Simulation summary

Formula; Symmetry; Functional; Remark; Calculated electronic band gap [eV]; experimental value
cubic FeNiO2; Fd-3m; DFT-PBEsol; not the ground state; 0.00; -
trigonal Ge5Sn7; P3m1; PW91; -; 0.00; -
In6AlN7; C2/m; HSEsol; -; 1.00; -
rhombohedral MgSnN2; R3m; HSEsol; -; 0.64; MgSnN2 (alloy, Fm-3m): band gap = 2.3 eV